{"compound": "GeIn", "space_group": "I-4m2, tetragonal", "method": "DFT-r2SCAN", "atomic volume [Å^3/atom]": 22.6}
{"compound": "CdSnO3", "space_group": "C2/m", "method": "DFT-r2SCAN", "atomic volume [Å^3/atom]": 13.7}
{"compound": "Fe2VO3F3", "space_group": "Pmn21", "method": "PBE+U", "atomic volume [Å^3/atom]": 11.8}
{"compound": "Fe7Co5Ni2", "space_group": "P2/m", "method": "DFT-PBEsol", "atomic volume [Å^3/atom]": 11.0}
{"compound": "Ga3Al2P5", "space_group": "Imm2", "method": "PET-OMAD-S (machine-learned potential)", "atomic volume [Å^3/atom]": 20.3}
{"compound": "LaNaO6Zr2", "space_group": "Pmm2, orthorhombic", "system": "pressure: 9 GPa", "method": "DFT-PBE", "atomic volume [Å^3/atom]": 13.5}
{"compound": "T-lanthanum cuprate", "space_group": "I4/mmm, tetragonal", "method": "PET-OMat-S (machine-learned potential)", "atomic volume [Å^3/atom]": 13.7, "experiment": "La2CuO4 (Cmce): volume = 13.63 Å³/atom (diffraction)"}
{"compound": "B2 RuTa", "method": "DFT (LDA)", "atomic volume [Å^3/atom]": 15.1, "experiment": "volume = 16.19 Å³/atom (diffraction)"}